Simulation summary

crystal, symmetry, observed, method, remark, result
SnZnCu2Se4, I-42m, "a = 5.681, c = 11.34 Å (stannite, 300 K)", B3LYP, -, unit-cell edge length a 5.810 Å; cell length c 11.712 Å
Heusler MnCo2Si, -, a = 5.645 Å, HSEsol, -, unit-cell edge length a 5.546 Å
α-BeBr2, -, "a = 5.569, b = 10.405, c = 5.543 Å (diffraction, on the paper's own axes)", revTPSS, it relaxed far from the starting structure, unit-cell edge length a 7.120 Å; unit-cell edge length b 12.978 Å; cell length c 5.589 Å
CsBa2SnS4Cl, P21/c, -, PBE+D3, -, unit-cell edge length a 9.983 Å; unit-cell edge length b 8.839 Å; cell length c 12.503 Å; lattice parameter β 90.96 °
Rh3Ce, Pm-3m, a = 4.012 Å (Cu3Au type), r2SCAN meta-GGA, -, unit-cell edge length a 4.034 Å
cubic BSb, -, -, BLYP, -, unit-cell edge length a 5.355 Å
cotunnite-type PbBr2, Pnma, "a = 8.059, b = 4.732, c = 9.54 Å (diffraction, on the paper's own axes)", r2SCAN0, -, unit-cell edge length a 8.144 Å; unit-cell edge length b 4.731 Å; cell length c 9.795 Å
Zr5Ge3, P63/mcm, "a = 7.993, c = 5.597 Å (Mn5Si3 type)", HSE06 hybrid DFT, -, unit-cell edge length a 8.064 Å; cell length c 5.582 Å